Compound & Symmetry & System & Theory & Remark & Result & lab value \\
\hline
Re2NiBe2Si & Cmcm & spin polarisation off & r²SCAN & - & formation energy -0.42 eV atom⁻¹ & - \\
Tl2MnCl6 & Fm-3m & - & r²SCAN & - & volumetric mass density 4.84 g/cc; E_compound − E_competing phases -34 meV per atom; cohesive energy Ec 2.93 eV atom⁻¹ & - \\
SrSi2 & P-3m1 & - & GGA-PBE & - & formation energy -0.36 eV atom⁻¹ & SrSi2 (I41/amd): formation enthalpy = -120.9 kJ/mol (298 K, Knudsen effusion mass spectrometry and weight loss) \\
Zr4NiZn & I422 & - & r²SCAN & - & B0 114 GPa & - \\
Li4MgRhO6 & C2 & - & r²SCAN & - & average volume per atom 8.8 Å³ per atom & - \\
KLi2As & Pmmn & - & HSE & - & calculated smallest direct gap 1.37 eV; volumetric mass density 2.28 g/cc; E_compound − E_competing phases -13 meV per atom & - \\
Mn2MoO5 & I4_1/amd & - & a learned potential, which relaxed it where DFT didn't & - & volume V from ML-potential-only geometry optimization 14.04 Å³ per atom; formation energy of the structure optimised solely with a machine-learnt potential -1.993 eV atom⁻¹; ML-potential energy above competing phases at the potential's own optimised structure 114 meV per atom & - \\
Na2PdCl6 & Fm-3m & - & r2SCAN+rVV10 & - & volumetric mass density 2.88 g/cc; E_compound − E_competing phases 73 meV per atom; cohesive energy Ec 2.87 eV atom⁻¹ & - \\
Sr2PuRuO6 & I4/m & - & HSE & - & calculated smallest direct gap 1.64 eV & - \\
CuInSnS4 thiospinel & Imma & - & r²SCAN & - & average volume per atom 20.8 Å³ per atom & - \\
LiCo2Mn3O8 & C2/m & - & r²SCAN & - & formation energy -1.88 eV atom⁻¹ & - \\
La2CCl2 & P-3m1 & - & GGA-PBE & - & average volume per atom 28.9 Å³ per atom & - \\
CrSnO4 & I41md & transition: Curie & r2SCAN+U fit to orders, mean field & - & mean-field Curie temperature from energy mapping 338 K & - \\
ZrCl3 & Cmcm & - & r2SCAN+D4 & - & formation energy -1.99 eV atom⁻¹ & ZrCl3 (phase not stated): formation enthalpy = -171 kcal/mol (298 K) \\
Cr3O8 & C2/m & - & r2SCAN+rVV10 & - & formation energy -1.80 eV atom⁻¹ & - \\
As & I41/amd & - & GGA-PBE & - & average volume per atom 20.3 Å³ per atom & As (R-3m): volume = 21.33 Å³/atom (78 K, diffraction) \\
TlInS2 & P-6m2 & - & r2SCAN+rVV10 & - & formation energy -0.56 eV atom⁻¹ & - \\
LuCo5 & P6/mmm & - & r²SCAN & - & net magnetic moment μ 1.34 μB/atom & - \\
LaMnNiP2 & P4/nmm & - & r2SCAN+rVV10 & - & net magnetic moment μ 0.00 μB/atom & - \\
TiFeGe & Pnma & - & r²SCAN & - & volumetric mass density 6.83 g/cc; E_compound − E_competing phases -49 meV per atom; cohesive energy Ec 4.92 eV atom⁻¹; Fermi-level density of states 0.25 per eV per atom & - \\
CrPt & P63/mmc & - & r²SCAN & - & calculated electronic band gap 0.00 eV & - \\
ZnHfO3 & R3c & - & r²SCAN & - & average volume per atom 11.5 Å³ per atom & - \\
AlB2-type CaSi2 & - & - & r²SCAN & - & volumetric mass density 2.62 g/cc; cohesive energy Ec 4.14 eV atom⁻¹; Fermi-level density of states 0.51 per eV per atom & CaSi2 (R-3m): density = 2.5 g/cm³ (298 K) \\
Fe2Al2Mo2O13 & P312 & - & r²SCAN & the magnetic order is undecided & largest local moment 1.61 Bohr magnetons; magnetisation μ0M 0.00 T & - \\
MgCd2Bi2 & P-3m1 & - & r²SCAN & - & formation energy -0.07 eV atom⁻¹ & - \\
CsLuZn3Se5 & R3m & - & HSE & - & calculated electronic band gap 2.51 eV & - \\
Ag2S & C2/c & - & PET-MAD, harmonic (on a structure that the potential relaxed and DFT didn't) & - & minimum optical mode frequency at Γ from a machine-learning force field (MLFF, imaginary modes negative) -27 cm⁻¹; highest Γ-point phonon frequency without LO-TO splitting (machine-learning potential) 291 cm⁻¹; MLIP-predicted frequency of the softest cell-doubling mode (negative for an unstable mode) -36 cm⁻¹; wavenumber of the largest imaginary mode from a machine-learned force field (written as negative, 0 if absent) -36 cm⁻¹; maximum phonon frequency (machine-learning potential) 327 cm⁻¹ & - \\
S2O3Br3 & P1 & - & r2SCAN+D4 & - & formation energy -0.56 eV atom⁻¹ & - \\
tetragonal BaO2 & - & - & r²SCAN & - & modulus of rigidity 39.9 GPa; E-modulus 102 GPa & - \\
YTe & P6_3/mmc & - & GGA-PBE & - & average volume per atom 29.5 Å³ per atom & YTe (Fm-3m): volume = 28.57 Å³/atom (diffraction) \\
NaCoS2 & I-42d & - & GGA-PBE & - & net magnetic moment μ 0.00 μB/atom & - \\
AgMn(PO4)2 & C2/m & - & r2SCAN+U & - & formation energy -1.92 eV atom⁻¹ & - \\